DFT results

| Compound | Space group | Case | observed | Theory | Remark | Volume per atom [Å3/atom] |
|---|---|---|---|---|---|---|
| SrNiCuZn | R3m | - | - | BLYP | - | 21 |
| GaAl3As3Sb | R3m | - | - | GGA-PBEsol | - | 24 |
| rhombohedral ordered Sc0.6Al0.4N | R-3m, no. 166 | +1% equibiaxial strain in (0001) | - | CHGNet 0.3.0+D3(BJ) (machine-learned potential) | - | 10 |
| HfMoB2 | Amm2 | - | - | LDA | - | 11 |
| PdNi2AgSn2 | Cmmm | - | - | r²SCAN | - | 18 |
| RhSbS | P213 | - | - | GGA-PBEsol | - | 18 |
| Y2ZnPt3 | R-3m | - | - | HSE | - | 18 |
| rhombohedral Mo2SnN | R3m, no. 160 | - | - | PET-OMat-S (machine-learned potential) | - | 15 |
| rock-salt MgSe | Fm-3m, no. 225 | +1.5% equibiaxial strain in (110) | - | LDA | - | 20 |
| MgZn3S2Te2 | R3m | - | - | r²SCAN | - | 25 |
| Cd2HfZn3 | P4/mmm | - | - | r²SCAN | - | 18 |
| cubic Sc5AgSe8 | F-43m, no. 216 | - | - | r²SCAN | - | 25 |
| R-Nb2O5 | C2/m | - | volume 14.64 Å³/atom (diffraction) | HISS | - | 14 |
| tetragonal Ag2InGaTe4 | I-42m, no. 121 | - | - | vdW-DF2 | - | 37 |
| tetragonal Au2In2BiSb | P-4m2, no. 115 | - | - | HSE | - | 26 |
| SrPtP | P-6m2 | - | - | GGA-PBEsol | - | 21 |
| zinc-blende CdS | - | - | volume 24.81 Å³/atom (diffraction) | PET-MAD-S 1.6 (machine-learned potential) | - | 25 |
| orthorhombic ordered Mg0.4Zn0.6Te | Imm2, no. 44 | - | - | r²SCAN | - | 31 |
| hexagonal ordered Mg0.5Zn0.5O | P-6m2, no. 187 | - | - | PET-OMat-S+D3(BJ) (machine-learned potential) | - | 11 |
| chalcopyrite CuTlSe2 | - | - | volume 24.81 Å³/atom (diffraction) | B1WC | - | 25 |
| tetragonal CaIn2Se4 | I422, no. 97 | - | - | GGA-PBEsol | - | 27 |
| orthorhombic ZrIrSi | Pnma, no. 62 | - | - | r²SCAN | - | 16 |
| tetragonal LiCu2VSe4 | P-42m, no. 111 | - | - | mBEEF | - | 24 |
| rhombohedral Ba2PdGa | R3m, no. 160 | - | - | GGA-PBEsol | - | 37 |
| Mg2Hg2ZnS5 | R3m | -1.5% biaxial strain in the (11-20) plane | - | HSE | - | 23 |
| rhombohedral ZnGeSe3 | R-3, no. 148 | - | - | LDA | doubtful: it relaxed to a cell whose proportions differ from the given one's by over 8% | 21 |
| tetragonal HfCo2Au | P4/mmm, no. 123 | - | - | rVV10 | - | 15 |
| rhombohedral Sn2Ge3S2Se3 | R3m, no. 160 | -0.75% strain applied along the [0001] axis | - | HSEsol | - | 23 |
| hexagonal SrCuSi | P-6m2, no. 187 | - | - | HSE | - | 23 |
| trigonal Mg2ZrN2 | P-3m1, no. 164 | -3% strain applied along the [0001] axis | - | r²SCAN | - | 13 |
| tetragonal Fr2MnI2Cl4 | I4/mmm, no. 139 | - | - | r2SCAN+rVV10 | - | 33 |
| MoRu3Al2 | P4/mmm | - | - | HSE12s | - | 13 |